Simulation summary

PtCu5Al2 in Pbam by r2SCAN → energy of formation -0.34 eV per atom
L12 yttrium trialuminide in Pm-3m by r2SCAN → energy of formation -0.44 eV per atom [observed: YAl3 (P63/mmc): formation enthalpy = -186 kJ/mol (give or take 0.019, at 298 K, by high-temperature Calvet calorimetry)]
ZnPb11Cs12Br24Cl12 in P1 by HSEsol → energy of formation -1.47 eV per atom
BiTi3 in Cmcm, spin-unpolarized by r2SCAN → energy of formation -0.14 eV per atom